DFT results

- Ti2N2ClBr, sheet, on the lattice of Zr2N2ClBr: HSE06 (remark: doubtful) ionization potential 7.76 eV
- Y2ScInN4 (P2/m), -1.6% biaxial strain in the (001) plane: LDA volume 12.6 Å³ per atom
- BaSrTi2O6 (Pmm2): PBEsol (remark: doubtful: the cell's symmetry or starting geometry may have kept it from a lower structure) volume 12.3 Å³ per atom
- CsRbPb2I6 (P4/mmm): LDA theoretical band gap 1.18 eV
- ScGaAl2N4 (P3m1), +0.75% biaxial strain in the (0001) plane: PBEsol energy relative to the unstrained cell 1.321 meV/atom, mean in-plane stress, positive in tension 2.530 GPa
- Sn3Ge4SeTe6 (Cm): LDA (remark: doubtful: it includes the strain energy of another functional's geometry) formation energy -0.15 eV per atom
- ZnIn2Se4 (Aem2): PBEsol density 5.471 g/cm³, mean distance to the nearest neighbour 2.519 Å, lattice constant a 8.035 Å, lattice constant b 8.042 Å, lattice constant c 11.48 Å [measured: ZnIn2Se4 (tetragonal, I-4): density 5.36 g/cm³ (directly measured, not X-ray)]
- Fe3Sn (Fm-3m), spins ferromagnetic: PBEsol density of states within about 0.4 eV of the Fermi level 0.885 states/eV per atom, spin polarisation near the Fermi level -35.56 %, largest spin moment on one atom 2.555 μB [measured: Fe3Sn (P63/mmc): ordered moment 2.27 μB (single crystal, for Fe, 2 K, SQUID saturation magnetisation per Fe)]
- Zn3Sb2 (Pn-3m), at 1.5 GPa: r²SCAN lattice constant a 6.224 Å, density 6.055 g/cm³, mean distance to the nearest neighbour 2.695 Å, shortest distance from Sb to its first shell of neighbours 2.695 Å, longest distance from Sb to its first shell of neighbours 2.695 Å, change in volume -2.638 % [measured: Zn3Sb2 (phase not stated) at ambient pressure: density 6.3 g/cm³]
- AlBN2 (P3m1), at 20 GPa: GW (G₀W₀@PBE) theoretical smallest direct gap 6.587 eV
- ThIr5 (P6/mmm): PET-OMat-S (machine-learned potential) formation energy -0.43 eV per atom
- Cs2Pt3S2Se2 (Fmm2): GW (G₀W₀@PBE) theoretical band gap 2.34 eV
- Mo4S3Se4Te (Pm), +0.5% uniaxial strain along [010]: PBE+D3(BJ) longest distance from Se to its first shell of neighbours 2.537 Å, mean transverse strain -0.094 %
- PdPtSn8 (C222), +1.5% uniaxial strain along [100]: PBEsol volume 23.7 Å³ per atom
- W2Mo2SeS7 (Cm), +3% biaxial strain in the (100) plane: HSEsol theoretical smallest direct gap 1.472 eV
- PtCu (I41/amd): PBE density of states within about 0.2 eV of the Fermi level 0.802 states/eV per atom, mean Fermi velocity 2.832 10⁵ m/s, Drude plasma energy (mean over directions) 4.273 eV, Drude plasma energy (in the basal plane) 4.200 eV, Drude plasma energy (along c) 4.416 eV, resistivity times mean free path, ρλ (mean over directions) 13.02 10⁻¹⁶ Ω m²
- SnSi4C5 (R3m), +3% biaxial strain in the (0001) plane: PBEsol strain normal to the (0001) plane -0.695 %
- HfSn2S5Se, sheet, +0.75% biaxial strain in its plane: PBEsol energy relative to the unstrained cell 0.952 meV/atom, mean in-plane stress, positive in tension 0.628 N/m
- Ti2NiCu (P21/m): EAM (force field) lowest optical phonon at the zone centre (negative if imaginary) 100.3 cm⁻¹
- Ca2ScVO6 (I4/m), -1% biaxial strain in the (001) plane: PBE strain normal to the (001) plane 0.675 %
- Mg6CdZnO8 (P4/mmm): PBEsol (remark: doubtful) hole mass (harmonic mean over directions) 0.638 m_e
- AlB3N3P (P3m1): PBE density of states within about 0.2 eV of the Fermi level 0.095 states/eV per atom
- Pb2ZrTiO6 (Cm): PBEsol shortest distance from Pb to another atom 2.379 Å
- ZrTi3N4 (Pm-3m), +1% uniaxial strain along [001]: PBEsol theoretical band gap 0.00 eV
- Na2TiWO6 (P4/mmm): PBEsol density of states within about 0.2 eV of the Fermi level 0.070 states/eV per atom
- LaNiBN (P4/nmm), +3% biaxial strain in the (100) plane, other dimensions held: PET-MAD-S 1.6 (machine-learned potential) energy relative to the unstrained cell 21.97 meV/atom, mean in-plane stress, positive in tension 8.561 GPa
- Na4CrF7 (F-43m): r²SCAN net magnetic moment 0.25 μB per atom
- La2Mn2I (P-6m2): PBEsol lattice constant a 3.895 Å, lattice constant c 9.299 Å, density 6.994 g/cm³, mean distance to the nearest neighbour 2.808 Å, shortest distance from I to its first shell of neighbours 3.414 Å, longest distance from I to its first shell of neighbours 3.414 Å
- MnFe2CoNi8 (Pmm2): MACE-MPA-0 (machine-learned potential) formation energy -0.09 eV per atom
- InSn (P63/mmc): r²SCAN volume 28.8 Å³ per atom
- In4Ga2NSb5 (P3m1): MACE-MPA-0 (machine-learned potential) volume 30.7 Å³ per atom
- TiPtSi (Pnma), +1.6% biaxial strain in the (001) plane: PET-OMAD-S (machine-learned potential) (remark: without LO-TO splitting) highest zone-center phonon frequency 426 cm⁻¹